r2SCAN+U gives the neutral point defect V_{O} in Er2NpO6 [P42/mnm, #136] (remark: 4f moments left out) a M_tot(with vacancy) − M_tot(pristine) of 2 μB. r2SCAN, against HSE06's band edges predicts that the point defect Ni_{i} in MgTa2N4 [Cmcm, #63] has a defect donor level below the conduction band edge of 0.55 eV and a depth of the defect's deepest level from the nearer band edge of 0.63 eV. r2SCAN+rVV10 predicts that AgAu [R-3m, #166] has a compression modulus of 140 GPa. r2SCAN predicts that LaZn3Si [I4mm, #107] has an average energy of a set of vacancies of 1.59 eV. HSE06 gives Cu2BeSiTe4 [I-42m, #121] a valence-band Nv*K* at the HSE06 level of 0.8, a minimum effective mass of holes over all directions at the HSE06 level of 0.29 m0, a HSE06 hole effective mass along the heaviest direction of 0.41 m0, a HSE06 minimum direct VB1–VB2 splitting near the VBM of 0.12 eV, an assured hole Fermi surface complexity factor (HSE06) of 0.8 and an assured DOS mass md* for holes from HSE06 of 0.28 m0. r2SCAN+rVV10 gives EuZnIn3 [I4mm, #107] an E_form of -0.42 eV atom⁻¹. r2SCAN predicts that Ti4MoC5 [I4/m, #87] has an E_form of -0.82 eV atom⁻¹. r2SCAN predicts that the (110) face of distrontium iridium tetroxide [Pbam, #55] has an E_surf of 1.07 J/m2. r2SCAN+rVV10 predicts that the (311) surface of BaSrZrNbO6 [F-43m] has an E_surf of 1.63 J/m2. DD-RSH-CAM with spin-orbit coupling predicts that Li2Tl2SnTe4 [Fmm2] has a calculated energy by which the lowest direct gap exceeds the band gap with the DD-RSH-CAM functional of 0.03 eV. the study of adsorption in BEEF-vdW (on RPBE's structures) predicts that the (301) surface of Pt8Ge [I4/mmm] has a BEEF-vdW ensemble uncertainty in the H adsorption energy of 0.07 eV, a BEEF-vdW uncertainty in the adsorption energy of OOH of 0.35 eV and a BEEF-vdW ensemble uncertainty in the adsorption energy difference between H and OOH of 0.33 eV. r2SCAN+rVV10 gives the (110) face of Ag2ZnGeTe4 [I-4, #82] an E_surf of 0.56 J/m2. r2SCAN predicts that Mg3CdS4 [P-43m, #215] has a mass density of 2.79 g cm⁻³, an energy relative to the most stable decomposition products of 24 meV atom⁻¹ and an atomisation energy per atom of 3.69 eV atom⁻¹. derived from a search for surface states (r2SCAN) predicts that perovskite lanthanum lutetium oxide (remark: may differ on a face or cut of like energy) has a surface-to-bulk band gap ratio (semilocal DFT) of 77 %. r2SCAN gives Na2PbNiO4 [P2/m] a mass density of 6.58 g cm⁻³, an energy relative to the most stable decomposition products of 28 meV atom⁻¹ and an atomisation energy per atom of 4.01 eV atom⁻¹. r2SCAN gives TiTaGe [P4/nmm, #129] an E_form of -0.49 eV atom⁻¹. PBEsol predicts that LiIn [Fd-3m] has a total magnetic moment per atom of 0.00 μ_B/atom. r2SCAN predicts that SrPbO2 [P21/m, #11] has a mass density of 6.59 g cm⁻³, an energy relative to the most stable decomposition products of 20 meV atom⁻¹ and an atomisation energy per atom of 4.67 eV atom⁻¹. r2SCAN+rVV10 gives Tl2Mo2TeO9 [C2/c, #15] an E_form of -1.69 eV atom⁻¹. r2SCAN+rVV10 gives Sr3Fe2O5 [Immm, #71] a largest local moment of 3.29 μB, a saturation magnetisation μ_0M_s of 0.00 T and an energy gain of the FM state over the most stable alternative spin configuration of -114 meV per magnetic atom. In experiments on it, the ordered moment is 2.76 μB (for Fe, at 1.4 K, by neutron diffraction, on a powder). HSEsol gives CuNbO3 [R3c, #161] a total magnetic moment per atom of 0.00 μ_B/atom. a search for hops corrected in HSE06 (with a learned potential, which alone relaxed some or all structures) predicts that double perovskite barium indium tantalate (ion: Cu, by: interstitial, directions: 1) has a HSE06 diffusion barrier for interstitial copper along the most favourable path of 1.02 eV. PBEsol gives HgCdTe2 [P-4m2, #115] an elastic shear modulus of 14 GPa and a Young's modulus (Y) of 38 GPa. r2SCAN predicts that Fe3Ni12Ge [Im-3m, #229] has a mass density of 8.98 g cm⁻³, an energy relative to the most stable decomposition products of 14 meV atom⁻¹, an atomisation energy per atom of 4.75 eV atom⁻¹ and a DOS at the Fermi level of 0.60 per eV per atom. r2SCAN gives the (211) surface of Y2Rh [I4/mcm] (remark: on (211), C next to Y, H to Rh and Y) a dissociative adsorption barrier of gas-phase CH4 (r2SCAN) of 0.696 eV, a dissociation barrier of adsorbed CH4 (r2SCAN) of 0.86 eV, a transition-state energy ETS for dissociative adsorption of CH4 (r²SCAN) of 0.70 eV and a final-state energy for CH4 dissociation onto adjacent sites (r2SCAN) of -0.57 eV. G0W0 with spin-orbit coupling gives 1T-tin(IV) selenide [P-3m1, #164] a calculated electronic band gap of 1.07 eV. Experimentally, SnSe2 (P-3m1) has a band gap of 1.0 eV. r2SCAN predicts that the (100) surface of Y2Ge [Pnma] has an adsorption energy of the undissociated N2 molecule with the r²SCAN meta-GGA of -3.89 eV. HSE06 gives sodium hexafluorostannate [P42/mnm, #136] a total magnetic moment per atom of 0.00 μ_B/atom. r2SCAN gives a dilute Sb solute in Hf5N4 [R-3m] an antimony heat of solution of 1.21 eV, an enthalpy of solution of Sb at saturation of 2.09 eV and a Sb solute misfit volume ΔV of 7.5 Å³. HSE06 gives CrVO4-type indium(III) phosphate [Cmcm, #63] a calculated electronic band gap of 4.53 eV. Experiment gives it a band gap of 4.5 eV (orthorhombic). r2SCAN predicts that HfCuGe [I4/mmm, #139] has an elongation ratio of the Wulff shape of 1.06, a flatness of the equilibrium crystal shape of 1, an area-averaged γ of the equilibrium crystal shape (ECS) of 1.59 J/m2, a formation energy of a 5 nm nanoparticle of -0.334 eV atom⁻¹ and an ECS sphericity of 0.88. r2SCAN gives Bi2(SeO3)2(SeO4) [C2/c, #15] an average volume per atom of 15.0 Å³ per atom. Experiment gives Bi2(SeO3)2(SeO4) (C2/c) a volume of 14.59 Å³/atom (173 K, diffraction).